First-principles data

We ran PW91 on barium yttrium titanium oxide (Ba2YTi3O8) (P4/mmm) and found that its electronic density of states near the Fermi level (within about 0.4 eV) is 0.315 states/eV per atom.

We ran revTPSS on Ti2RuIrO8 (Cmm2) (-3% uniaxial strain along [010]) and found that its net magnetic moment μ is 0.07 Bohr magnetons per atom.

In experiments on unstrained BaTiO3 (P4mm), the highest zone-centre phonon is 515 cm⁻¹ (single crystal, Raman). We ran PBEsol on barium titanate (Pm-3m) (constrained to the SrTiO3 lattice) (remark: without LO-TO splitting) and found that its top zone-centre optical mode is 514 cm⁻¹.

We ran r2SCAN+rVV10 on aluminum nitride (biaxial ε_∥ = -1.5%, (0001) plane) and found that its elastic strain energy is 7.761 meV/atom and its average in-plane stress (tensile positive) is -7.903 GPa.